When CoNi3 (space group I4/mmm) is calculated with optB86b-vdW, the magnetic moment is 0.86 μB/atom. In experiments on Co0.25Ni0.75 (alloy, Fm-3m), the saturation moment per atom is 0.89 μB.
We ran DFT (LDA) on ilmenite TiNiO₃ (space group R3̄, no. 148) (ε_[11̄00] = +1.5%, uniaxial) (remark: not the ground state) and found that its magnetic moment is 0.40 μB/atom. Experiment gives unstrained TiNiO3 (R-3) a saturation moment per atom of 0.446 μB (in a saturating field, 1.5 K, pulsed-field magnetisation).
We ran DFT (r2SCAN) on CrCuO₂ (space group Cmcm, no. 63) (ε_[100] = +1.5%, uniaxial) and found that its magnetic moment is 0.00 μB/atom.
We ran DFT (LDA) on Fe3As2 (space group P-3m1) (on the lattice of Ru3As2) and found that its magnetic moment is 0.18 μB/atom.
We ran HISS on SnGaMn (space group I4mm, no. 107) (under biaxial strain of +1% in the (001) plane) and found that its magnetic moment is 0.00 μB/atom.
When Rh2Ni3 (space group Immm) (-1.5% biaxial strain in the (100) plane, other dimensions held) is calculated with DFT (PBEsol) (remark: doubtful: two programs disagree under PBEsol), the magnetic moment is 0.00 μB/atom.
When PtCo₃Ca₂ (space group R3̄m, no. 166) is calculated with hybrid DFT (HSE06) (remark: doubtful: the run may have ended in a false, metastable or unconverged electronic or spin state), the magnetic moment is 0.87 μB/atom.
When Ga₂NiCo (space group P4/mmm, no. 123) is calculated with DFT (r2SCAN), the magnetic moment is 0.29 μB/atom.
We ran r2SCAN+rVV10 on Mg₂Mn₃STe₄ (space group R3m, no. 160) (remark: not the ground state) and found that its magnetic moment is 1.50 μB/atom.
We ran hybrid DFT (HSE06) on Ba2CrTaSO5 (space group I4mm) (remark: not the ground state) and found that its magnetic moment is 0.30 μB/atom.
We ran DFT (r2SCAN) on Ni₂FeMn₃ (space group P4/mmm, no. 123) (under biaxial strain of +3% in the (110) plane) and found that its magnetic moment is 2.62 μB/atom.
When B2 MnPd (space group Pm-3m) (+2% biaxial strain in the (110) plane) is calculated with r2SCAN+rVV10 (remark: not the ground state), the magnetic moment is 2.30 μB/atom.